First-principles data

B2 MnNi [Pm-3m]
functional: r2SCAN, from the Fermi surface
direction-averaged plasma frequency: 6.34 eV

triclinic AlGa3O6 [P-1]
functional: Boltzmann equation in r2SCAN
Wigner coherence term as a fraction of the total lattice thermal conductivity at 300 K (r2SCAN, Boltzmann transport): 2.79 %
ratio of largest to smallest principal lattice thermal conductivity at 300 K from the phonon Boltzmann equation at the r²SCAN level: 1.32
smallest eigenvalue of the κ_L tensor at 300 K (r2SCAN-BTE): 13.25 W/m-K
mode-averaged phonon linewidth normalized by frequency at 300 K with the r2SCAN meta-GGA: 1.1 %
directionally averaged lattice thermal conductivity κ_L at 300 K from the r2SCAN phonon BTE: 15.73 W/m-K

LaZrTa3O11 [C2]
functional: r2SCAN meta-GGA
density: 7.36 g/cc
energy above the convex hull of competing phases: 0 meV/atom
cohesive energy E_c: 7.44 eV per atom

orthorhombic In2IrSr [Cmcm]
functional: r2SCAN+rVV10
net magnetization: 0.00 Bohr magnetons per atom

orthorhombic Ni4Sc3Si4 [Immm]
functional: r2SCAN meta-GGA
λ⟨ω²⟩: 216 meV²
r2SCAN logarithmically averaged phonon energy ħω_log, with the spin-orbit coupling correction if any: 24.6 meV

orthorhombic Sn2SrO5 [Pbam]
functional: r2SCAN meta-GGA
rigidity modulus: 60 GPa
modulus of elasticity in tension: 153 GPa

triclinic Sn4TiO10 [P-1], (012) slab
functional: r2SCAN+rVV10
specific surface energy: 1.58 J/m2

monoclinic Ba5Si8O21 [C2/c]
functional: r2SCAN meta-GGA
V/N: 15.7 Å³/atom
experiment: volume 15.52 Å³/atom (diffraction)

orthorhombic AlTlSiO4 [Pnma]
functional: r2SCAN meta-GGA
formation energy from the elements: -2.71 eV per atom

monoclinic VLaN3 [C2/m], (310) slab
functional: r2SCAN meta-GGA
remark: may be polar
specific surface energy: 1.02 J/m2

orthorhombic Ni5Mn3 [Cmmm]
functional: DFT (PBEsol)
average phonon-limited current spin polarization: 42 %
phonon-limited current spin polarization P, maximized over direction: 45 %
absolute value of the average spin polarisation of the phonon-limited current: 42 %
electron-phonon resistivity at 300 K along the direction of highest conductivity: 13.81 μΩ·cm

A15 AuTi3
functional: r2SCAN meta-GGA
net magnetization: 0.00 Bohr magnetons per atom